First-principles data

DFT (r2SCAN) gives SrRu2O6 in P-31m a net moment of 0.00 μB/atom.
RPBE gives a (130)-oriented orthorhombic Hf$_3$GeN surface in Cmcm an adsorption energy of CO by RPBE of -1.92 eV.
DFT (r2SCAN) gives a (100)-oriented cubic Ni$_6$CuZnN$_2$ surface in Pm$\bar{3}$m a surface energy of 1.61 J/m2.
r2SCAN+U gives tetragonal copper metaborate in I$\bar{4}$ a volume of 8.2 Å³/atom. In the lab, CuB2O4 (I-42d) shows a volume of 8.90 Å³/atom (diffraction).
DFT (r2SCAN) predicts that tetragonal MgPt$_4$Ga in I4/mmm (remark: the magnetic order is undecided) has a net moment of 0.07 μB/atom.
DFT (r2SCAN) gives trigonal Os$_9$Cu$_7$Zn$_2$H$_2$ in P3m1 (spin-unpolarized) a density of 15.11 g/cm³, a cohesive energy of 5.33 eV/atom and a states at Fermi level of 0.361 per eV per atom.
DFT (r2SCAN) predicts that tetragonal BaRe$_2$C$_2$ in I4/mmm has a density of 9.91 g/cm³, a cohesive energy of 6.23 eV/atom and a states at Fermi level of 0.817 per eV per atom.
r2SCAN+U gives rhombohedral LiLa$_2$CoO$_6$ in R$\bar{3}$ a computed least direct gap of 1.08 eV.